Crystal  Space group  System  expt.  Theory  Remark  Result
hexagonal Ta4AlC3  P63/mmc, hexagonal  Zr(Al) defect, 12.5% Zr  -  r²SCAN  -  a-axis lattice constant 3.122 angstrom; cell length c 24.46 angstrom; avg. dopant–NN distance (12 neighbors) 3.061 angstrom; volume change per atom 1.001 %
tetragonal BaRh2Zn2  I4/mmm, tetragonal  -  -  LDA  -  computed band gap 0.00 eV
Ti2WB2  -  (100) film, about 9 Å thick (on the ordered crystal's own axes), with Zr for the outermost Ti  -  GGA-PBEsol  -  E_vac − EF 3.44 eV
monoclinic WMo2SnS8  Pm, monoclinic  ultrathin sheet, 2 layers  -  r2SCAN+D3(BJ)  -  cleavage energy Ecl 0.41 J/m²
rhombohedral CoCu  R3m, rhombohedral  -  -  r²SCAN  -  formation energy from the elements 0.08 eV/atom
triclinic Sn2SiGe2  P1, triclinic  neutral V(Si) defect (next to 3 Ge and 1 Sn), 30-atom cell  -  optB88-vdW  -  density of states within about 0.4 eV of the Fermi energy 0.213 states/eV per atom
orthorhombic barium chromate (BaCrO4)  Cmcm, orthorhombic  (001) surface, 15.9 Å film  bulk BaCrO4 (Pnma): band gap = 2.6 eV  optB88-vdW  -  computed band gap 2.59 eV
alpha-silver gallium oxide  R-3m, rhombohedral  Ge(O) defect, 1 in 14  undoped AgGaO2 (α, R-3m): band gap = 2.4 eV  CAM-B3LYP  -  computed largest energy gap near the Fermi level 1.500 eV
Cu11Sb3  Pm  neutral Sb vacancy (site 2 of 3), 28-atom cell, Cu-rich  -  LDA  doubtful: it includes the strain energy of another functional's geometry  formation enthalpy 2.39 eV
chalcopyrite cadmium tin arsenide  -  Zr(Sn) defect, 1 in 8  undoped CdSnAs2 (chalcopyrite, I-42d): band gap = 0.26 eV  HSEsol  -  computed largest energy gap near the Fermi level 0.643 eV; computed gap between the highest occupied and lowest unoccupied levels 0.643 eV
tetragonal ZnMnAsO  P4mm, tetragonal  -  -  r2SCAN+rVV10  -  highest spin moment of any atom 3.844 μB
indium(III) phosphide (InP)  -  (110) surface, 6.2 Å film  electron affinity = 4.4 eV ((110) face, derived from the photoelectric threshold)  r²SCAN  -  electron affinity χ 4.50 eV